Within hybrid DFT (HSE06), wurtzite ZnTe [P63mc] is found to have a theoretical minimum direct band gap of 2.287 eV. Experiment gives ZnTe (P63mc) a band gap of 2.3 eV (nanostructure, micro-photoluminescence of single nanowires at room temperature).
GaAl2P3 [P3m1, #156] was studied in DFT (LDA), where its directional harmonic mean hole mass ⟨1/mh*⟩⁻¹ equals 0.286 m_e.
trigonal dititanium carbide [R-3m, #166] (-1% (10-10) biaxial strain) was studied in MACE-MPA-0 (machine-learned potential), where its strain energy per atom equals 2.371 meV atom⁻¹ and its average in-plane stress (tensile positive) equals -2.919 GPa.
Within DFT-PBEsol, ordered In0.5Ga0.5N [P3m1, #156] (-1.5% axial strain in the [1-100] direction) (remark: doubtful: the gap is so narrow that the bands may be inverted) is found to have an electron effective mass of 0.05 m_e.
RuMnCoSi [F-43m] was studied in vdW-DF-cx, where its N(E) within ~0.2 eV of EF equals 0.543 states/eV per atom, its mean Fermi velocity ⟨vF⟩ equals 1.752 10⁵ m/s, its spin polarization near the Fermi level equals 98.24 % and its max. atomic spin moment ms equals 2.877 μB.
ordered W0.5Mo0.5AsI [P-6m2, #187] was studied in rev-vdW-DF2, where its N(E) within ~0.2 eV of EF equals 0.841 states/eV per atom.
Within PET-OMat-S+D3(BJ) (machine-learned potential), GaB3N3P [Pmm2, #25] is found to have a Hill-averaged shear modulus GH of 54.19 GPa, a polycrystalline Young's modulus (Hill) of 139.2 GPa and a νH of 0.284.
NbWS2Se2 [P3m1, #156] was studied in optB88-vdW, where its N(E) within ~0.2 eV of EF equals 0.477 states/eV per atom.
Within DFT-PBEsol, Ni3Pd3Al2 [R3m, #160] (pressurized to 20 GPa) is found to have a N(E) within ~0.2 eV of EF of 0.531 states/eV per atom.
SnZrGe2Si2N8 [Pm, #6] (-3% (010) biaxial strain) was studied in PET-OMAD-S (machine-learned potential), where its strain energy per atom equals 20.29 meV atom⁻¹ and its average in-plane stress (tensile positive) equals -8.612 GPa.
Within DFT-PBE, anatase titanium dioxide (-1.2% (001) biaxial strain) is found to have a low-frequency dielectric constant of 46.6. Experiment gives unstrained TiO2 (anatase, I41/amd) a static permittivity of 31.
AuCu5I6 [P3m1] was studied in DFT-PBE (remark: doubtful: it includes the strain energy of another functional's geometry), where its E_f equals -0.10 eV atom⁻¹.